Calculated properties

compound, symmetry, case, theory, remark, result, experiment
Ta4Co5, "I4/mmm, tetragonal", -, SevenNet-0 (machine-learned potential), -, bulk modulus 234 GPa, -
InBiTe2, "R3m, rhombohedral", "Cd-on-In substitution, 1 in 7", PBEsol, -, substitution energy 0.4 eV, -
Rb2SrSnTe4, I-42m, "(001) surface, 11.9 Å film", r2SCAN, -, ionization potential 5.2 eV, -
La3ZrO, "Pm-3m, cubic", "neutral Zr vacancy, 40-atom cell, from the pure elements", r2SCAN, -, formation energy 0.5 eV, -
Ti3SeO8, "P1, triclinic", "N-on-O substitution (site 3 of 8), 1 in 24", HSE06, -, lattice constant a 5.082 Å; lattice constant b 5.358 Å; lattice constant c 6.223 Å; mean distance from the doped site to its 2 nearest neighbours 1.923 Å; change in volume per atom 0.054 %, -
Ba2GaAl4Si3, "P-4m2, tetragonal", "neutral antisite Ga on the Al sublattice (site 2 of 3), 30-atom cell, from the pure elements", r2SCAN, -, formation energy -0.2 eV, -
CaF2-type cobalt disilicide, -, "Mg-on-Si substitution, 1 in 16", PBEsol, -, density of states within about 0.4 eV of the Fermi level 0.435 states/eV per atom, -
PtPdTeSe3, "Pc, monoclinic", "(010) slab, 12.0 Å film", HSE06, -, work function 4.7 eV, -
ordered In0.5Ga0.5S0.25Se0.75, "P3m1, trigonal", -, rVV10, -, formation energy -0.5 eV per atom, -
CsYZnSe3, "Cmcm, orthorhombic", "N-on-Se substitution (4-fold site), 1 in 18", HSE06, "doubtful: the moment doesn't fit the electron count, so bands are partly filled on this k-mesh", theoretical widest gap near the Fermi level 2.900 eV; theoretical gap between filled and empty levels 0.000 eV; net spin moment of the cell 0.749 μB; largest spin moment on one atom 0.129 μB, "undoped CsYZnSe3 (Cmcm): band gap = 2.41 eV ((010) face, optical)"
SnZnGe2O6, "C2/c, monoclinic", "(010) slab, 10.2 Å film", vdW-DF-C09, -, electron affinity 4.0 eV, -
ordered Li2S0.5Se0.5, "P4/mmm, tetragonal", "Cl-on-S substitution, 1 in 4", PBEsol, -, theoretical widest gap near the Fermi level 2.665 eV; theoretical gap between filled and empty levels 0.000 eV, -
Ba2GaSnAs, "P21/m, monoclinic", "(100) slab, 7.5 Å film", r2SCAN, -, ionization potential 2.9 eV, -
Mg3Pt3In2, "P63/mcm, hexagonal", "neutral Ne interstitial, 32-atom cell, from the pure elements", PBEsol, -, formation energy 1.5 eV, -
Fr2TaOCl5, "I4mm, tetragonal", "(100) slab, 3.5 Å film", r2SCAN, -, ionization potential 6.7 eV, -
Y9In3O2, "P-3m1, trigonal", "neutral O vacancy, 28-atom cell, from the pure elements", mBEEF, doubtful: it includes the strain energy of another functional's geometry, formation energy 6.6 eV, -